Computed values

We ran PET-OMat-S (machine-learned potential) on Pt2 Si4 Ta1 Ti1 (space group P2/m) (remark: without LO-TO splitting) and found that its top optical phonon is 392 cm⁻¹.

When Cd2 Hg1 Mg2 Te6 Zn1 (space group P1) is calculated with r2SCAN+D4 (remark: doubtful: it includes the strain energy of another functional's geometry), the energy relative to the C2 order with 50% unlike pairs is 0.330 meV/atom.

We ran PBE on NbSiC2 (space group P-4m2) and found that its resistivity times mean free path, ρλ (in the basal plane) is 9.240 10⁻¹⁶ Ω m² and its resistivity times mean free path, ρλ (along c) is 13.71 10⁻¹⁶ Ω m².

When GeSiO4 (space group C2221) is calculated with PBE, the volume is 15 Å³ per atom.

When ordered PtSb₀.₅As₀.₅ (space group P6̄m2) (biaxially strained by -1% in the (0001) plane) is calculated with PBEsol, the strain normal to the (0001) plane is 0.973 %.

When MgZn2O3 (space group P3m1) (P3m1 order with 17% unlike pairs) is calculated with PBEsol, the density is 4.745 g/cm³, the mean distance to the nearest neighbour is 1.972 Å, the lattice constant a is 3.253 Å and the lattice constant c is 15.51 Å.

We ran MACE-MPA-0+D3(BJ) (machine-learned potential) on TaSbO5 (space group Pmc21) (remark: doubtful) and found that its volume is 14 Å³ per atom.

When S5 Ta2 (space group Cmmm) (at p = 3 GPa) is calculated with AM05, the calculated band gap is 0.0 eV.

When Cd2 Hg1 S2 Se1 (space group P3m1) (biaxially strained by -0.8% in the (0001) plane) is calculated with Stillinger-Weber (force field), the energy relative to the unstrained cell is 1.265 meV/atom and the mean in-plane stress, positive in tension is -0.997 GPa.

When Pb3 Sr1 (space group Pm3̄m) is calculated with SevenNet-0 (machine-learned potential), the volume is 32 Å³ per atom. Experimentally, Pb3 Sr1 (P4/mmm) has a volume of 30.84 Å³/atom (diffraction).

We ran AM05 on Se1 Te2 Zn3 (space group P3̄m1) and found that its volume is 21 Å³ per atom.

We ran PBEsol on ordered W₀.₂₅Mo₀.₇₅ (space group P2/m) ([001] axis strained by +2.4%, remaining dimensions unchanged) and found that its density of states within about 0.2 eV of the Fermi level is 0.576 states/eV per atom, its mean Fermi velocity is 7.009 10⁵ m/s and its uniaxial stress, positive in tension is 10.58 GPa.

We ran optB88-vdW on ordered Cd₀.₅Zn₀.₅Se (space group P3m1) and found that its volume is 27 Å³ per atom.

We ran LDA on Co1 Te2 Zn1 (space group R3m) and found that its density of states within about 0.2 eV of the Fermi level is 0.789 states/eV per atom, its mean Fermi velocity is 3.688 10⁵ m/s, its spin polarisation near the Fermi level is -4.80 % and its largest spin moment on one atom is 0.872 μB.

We ran LDA on ordered Sc₀.₆₂₅Al₀.₃₇₅N (space group R3̄m) (at p = 4 GPa) (remark: doubtful: the gap is so narrow that the bands may be inverted) and found that its hole mass (harmonic mean over directions) is 0.440 m_e.

When Al1 Ga1 In1 N3 (space group P3m1) is calculated with PET-OMat-S (machine-learned potential), the elastic constant C44 is 102.3 GPa, the Poisson's ratio (Hill average) is 0.242, the longitudinal speed of sound in a polycrystal is 7.236 km/s, the transverse speed of sound in a polycrystal is 4.219 km/s and the elastic Debye temperature is 638.5 K.

We ran PBE on ordered ZnGe₀.₅Si₀.₅N₂ (space group P2₁) (biaxially strained by +3% in the (100) plane) and found that its longest distance from Ge to its first shell of neighbours is 1.903 Å and its strain normal to the (100) plane is -1.706 %.

When ZrTiO4 (space group Cmmm) is calculated with GLLB-SC, the calculated smallest direct gap is 4.526 eV. Experimentally, ZrTiO4 (alloy, Pbcn) has a band gap of 3.65 eV (diffuse reflectance at room temperature).

We ran mBJ on double perovskite LiBa₂ReO₆ and found that its calculated band gap is 2.8 eV.

When O3 Sr1 Ti1 (space group Amm2) is calculated with PBEsol, the longest distance from Sr to its first shell of neighbours is 2.817 Å.

We ran PBE on Li2 Mn1 O8 Ta3 (space group R3m) and found that its net moment is 0.3 μB per atom.

We ran r2SCAN on Hg2 Mn1 Te3 (space group Cm) and found that its net moment is 0.0 μB per atom.

We ran TPSS on MgCd2ZnS4 (space group Cm) (on the lattice of MgCd2ZnSe4) and found that its mean electron mass is 0.17 electron masses.

When MnFeGe4 (space group I422) (-2% biaxial strain in the (100) plane) is calculated with PBEsol, the volume is 14 Å³ per atom.